Simulation summary

| Formula | Symmetry | System | Functional | Remark | Result | measured |
|---|---|---|---|---|---|---|
| LiSrSb | Pnma, No. 62 | - | r²SCAN+rVV10 | - | lowest Γ-point optical vibrational wavenumber 64 cm^-1; highest zone-centre phonon wavenumber with the longitudinal-optical (LO) correction 349 cm^-1 | - |
| Ag2Te | C2/c, No. 15 | treated as non-magnetic | HSE06 | - | mean atomic volume 32.2 Å³ per atom | Ag2Te (P21/c): volume = 22.61 Å³/atom (diffraction) |
| HgIn3 | R-3m | - | PBEsol with the coupling to phonons | - | electronic heat capacity coefficient γel 9.66 mJ/(mol K²) | - |
| Rb2Na2BaP2 | R-3m, No. 166 | - | r²SCAN+rVV10 | - | density 2.96 g/cc; signed distance to the hull of all other phases (positive above) 60 meV per atom; cohesion energy 2.47 eV/atom | - |
| Cs2BiSe6 | R-3, No. 148 | - | r²SCAN+rVV10, for the best-conducting or the mean polarisation | above a zero of ε1 at 1.12 eV that is too damped to count | first plasmon energy Ep (best-conducting or mean polarisation) 11.22 eV | - |
| BaLaAu2Sb2 | P-6m2, No. 187 | - | PBEsol | - | mean atomic volume 28.1 Å³ per atom | - |
| Li2ZnUO4 | Cm, No. 8 | - | r²SCAN+U | - | highest magnetic moment on any atom 1.62 μB; saturation magnetic polarisation Js 0.00 T; energy gain of the FM state over the most stable alternative spin configuration -0.9 meV per magnetic atom | - |
| K2PtSb2 | Cmcm, No. 63 | - | r²SCAN+rVV10 | - | calculated bandgap 0.00 eV | - |
| Li3CdO | R3m, No. 160 | - | r2SCAN | - | E_f -1.10 eV/atom | - |
| Lu2MgOs | P4/mmm, No. 123 | - | PBEsol | - | E_f -0.23 eV/atom | - |
| LuOs3B | Pm-3m | - | r2SCAN | the magnetic order is undecided | highest magnetic moment on any atom 0.11 μB; saturation magnetic polarisation Js 0.09 T; unsigned degree of spin polarisation at EF 27 %; energy gain of the FM state over the most stable alternative spin configuration 0.6 meV per magnetic atom | - |
| KTlSe | Pnma | - | r2SCAN | - | electron DOS mass 1.87 m₀; electron effective mass in the lightest direction 0.49 m₀; largest principal value of the conduction-band effective mass tensor 1.31 m₀; energy separation to the next conduction band at the CBM 0.71 eV; density of states effective mass of holes mdh 0.72 m₀; lowest hole effective mass in any crystal direction 0.43 m₀ | - |
| Y5In3 | P63/mcm, No. 193 | - | r2SCAN | - | E_f -0.54 eV/atom | - |
| CuPt-ordered Ga2AsP | R3m | - | r2SCAN | - | density 4.74 g/cc; signed distance to the hull of all other phases (positive above) 10 meV per atom; cohesion energy 3.46 eV/atom | - |
| chalcopyrite AgGaSe2 | I-42d | - | r²SCAN+rVV10 with independent particles and r²SCAN+rVV10's gap, where absorption reaches 1 per μm | - | photon energy at which the absorption coefficient reaches 1 μm⁻¹ 1.11 eV | - |
| TlClO2 | Cmcm, No. 63 | - | DD-r²SCANH with spin-orbit coupling | - | calculated bandgap 3.29 eV | - |